{"formula": "BaGeO₂", "case": "sheet, cell parameters taken from PbGeO₂", "xc": "DFT-PBE", "direction-averaged hole mass mh (harmonic mean) [m0]": 1.884}
{"formula": "triclinic ordered In₁.₂₅Ga₀.₇₅O₃", "sg": "P1, No. 1", "xc": "DFT-PBE", "effective mass of electrons [m0]": 0.14}
{"formula": "cubic K₂AgAlCl₆ (potassium silver aluminum chloride)", "sg": "Fm-3m, No. 225", "case": "+1.6% (001) biaxial strain, out-of-plane dimension fixed", "xc": "DFT-PBE", "mean nearest-neighbour distance [Å]": 2.650, "min. Ag–1NN distance [Å]": 2.709, "longest Ag bond length in the first coordination shell [Å]": 2.793}
{"formula": "LaYO3", "sg": "P3m1", "case": "at 10 GPa", "xc": "DFT-PBEsol", "volume per atom [Å³ per atom]": 14}
{"formula": "Sr3VCrO6", "sg": "C2/c", "xc": "PBE+U", "formation energy per atom [eV per atom]": -2.9}
{"formula": "monoclinic NaVO₂ (sodium vanadium oxide)", "sg": "C2/m, No. 12", "case": "(100)-plane biaxial strain: +0.8%", "xc": "DFT-PBEsol", "net spin moment [μB/atom]": 0.0}
{"formula": "rock-salt titanium nitride", "sg": "Fm-3m, No. 225", "case": "-2% axial strain in the [001] direction", "xc": "DFT-PBE", "volume per atom [Å³ per atom]": 9, "measured": "unstrained TiN (Fm-3m): volume = 9.51 Å³/atom (diffraction)"}
{"formula": "trigonal Hf₂Zr₃NbN₆ (hafnium zirconium niobium nitride)", "sg": "P3m1, No. 156", "xc": "PET-OMAD-S (machine-learned potential)", "volume per atom [Å³ per atom]": 11}
{"formula": "orthorhombic titanium orthosilicate (TiSiO₄)", "sg": "Cmmm, No. 65", "xc": "DFT (r2SCAN)", "volume per atom [Å³ per atom]": 9}
{"formula": "InAlN2", "sg": "P3m1", "xc": "PW91", "calculated band gap [eV]": 0.9, "measured": "Al0.5In0.5N (alloy, wurtzite, P63mc): optical gap = 2.56 eV (film, sputtered on sapphire, degenerate n-type 10^20-10^21 cm-3, Burstein-Moss shifted)"}
{"formula": "trigonal Ge₂V₂Te₅", "sg": "P-3m1, No. 164", "xc": "DFT-PBEsol", "net spin moment [μB/atom]": 0.5}
{"formula": "HgZn5S6", "sg": "P3m1", "xc": "Stillinger-Weber (force field)", "C44 [GPa]": 20.97, "Poisson's ratio (Voigt–Reuss–Hill average)": 0.367, "polycrystalline longitudinal elastic wave velocity vl [km/s]": 4.736, "transverse elastic wave velocity in the polycrystal [km/s]": 2.171, "ΘD (elastic) [K]": 265.7}
{"formula": "cubic silver oxide", "case": "+1.5% axial strain along [110] at fixed cross-section", "xc": "HSE03", "calculated band gap [eV]": 0.9, "measured": "unstrained Ag2O (Pn-3m): band gap = 1.2 eV"}
{"formula": "Pb2SnNbO6", "sg": "P4/mmm", "xc": "DFT (LDA)", "density ρ [g/cc]": 9.217, "mean nearest-neighbour distance [Å]": 2.158, "unit-cell edge length a [Å]": 4.025, "lattice constant c [Å]": 8.029, "avg. NN distance at the Nb site (6 neighbors) [Å]": 1.994}
{"formula": "tungsten disulfide (WS₂)", "case": "sheet, -2% in-plane biaxial strain", "xc": "revPBE", "ionisation energy [eV]": 5.5}
{"formula": "zinc-blende gallium phosphide", "sg": "F-43m, No. 216", "xc": "rSCAN", "bulk modulus B0 [GPa]": 92, "measured": "bulk modulus = 88.7 GPa (zincblende)"}